* CuInAlTe₄ [P4/nmm]: r²SCAN+rVV10 formation energy -0.22 eV per atom
* MnFeGa₂Rh₄O₁₂ [Pmm2]: r²SCAN+U magnetic moment 0.05 μB per atom
* Na₂MgSc₂Te₅ [P3m1]: DFT-HSE06 calculated band gap 1.59 eV
* LiFe₂O₂(BO₃) [Pbam]: r²SCAN+U magnetic moment 0.00 μB per atom
* MoCr₂Al₈ [C2/m], non-spin-polarized: DFT-r2SCAN density 4.44 g/cm³, cohesive energy 3.94 eV/atom, states at Fermi level 0.059 per eV per atom
* TiMo₃B₈ [Pm]: DFT-r2SCAN volume 8.8 Å³ per atom
* LaCu₃O₆ [C2/m]: DFT-r2SCAN calculated least direct gap 0.54 eV
* BiB₂Se₆ [P2/c]: r²SCAN+rVV10 calculated band gap 1.06 eV
* InGeO [C2/m]: DFT-r2SCAN calculated band gap 1.22 eV
* Mn₂FeGa [Cmcm]: DFT-r2SCAN (remark: the magnetic order is undecided) magnetic moment 2.23 μB per atom; vs experiment: Mn2FeGa (tetragonal Heusler (D0_22-type), I4/mmm): saturation moment per atom = 0.1775 μB (5 K, magnetometry)
* β-CoSO₄: r²SCANh formation energy -1.54 eV per atom; vs experiment: formation enthalpy = -867.9 kJ/mol (298 K)
* Co₂Rh₃Ge₃ [Pbam]: DFT-r2SCAN bulk modulus 173 GPa
* Ga₂TaTe₅ [P-1]: r²SCAN+rVV10 volume 31.6 Å³ per atom
* MnFeSi₅ [Cmmm]: DFT-r2SCAN energy above competing phases 78 meV/atom, states at Fermi level 0.30 per eV per atom
* LiVO₂ [C2/m]: r²SCAN+U density 4.17 g/cm³; vs experiment: LiVO2 (R-3m): density = 4.4 g/cm³
* GeIr2O5 [P21/c]: DFT-r2SCAN density 10.65 g/cm³, energy above competing phases 96 meV/atom, cohesive energy 5.16 eV/atom, states at Fermi level 0.38 per eV per atom
* TaRu₁₆Si₁₅ [P4/mmm]: DFT-r2SCAN magnetic moment 0.00 μB per atom
* MgNi₂Bi [P3]: r²SCAN+rVV10 (remark: the magnetic order is undecided) largest atomic moment 0.84 μB, magnetisation 0.12 T, size of the spin polarisation at Fermi level 33 %, lead of parallel spins over the best other order 0.0 meV per magnetic atom
* K₈Pb₂O₇(O₂) [P1], (101) surface plane: DFT-r2SCAN surface energy 0.35 J/m²
* ordered Sr₀.₅Ca₀.₅Sn₂ [P-3m1]: DFT-r2SCAN magnetic moment 0.00 μB per atom
* MoIrAl₃ [P-3m1]: DFT-r2SCAN density 7.27 g/cm³, energy above competing phases 273 meV/atom, cohesive energy 5.09 eV/atom, states at Fermi level 0.46 per eV per atom
* VCrGe₂ [C2/m]: DFT-r2SCAN magnetic moment 0.00 μB per atom
* Zn₂Ta₂O₇ [P-1], (011) surface plane: DFT-r2SCAN surface energy 0.59 J/m²
* Mn2CrSbS6 [C2/m]: r²SCAN+U+rVV10 volume 20.3 Å³ per atom